First-principles data

[derived from a Pourbaix diagram (r2SCAN, with tabulated energies of ions and oxides)] bismuth copper manganese oxide BiCu3Mn4O12 (Im-3, No. 204): maximum aqueous decomposition free energy per manganese atom between 0.6 and 1.5 V at pH 14 = 0.82 eV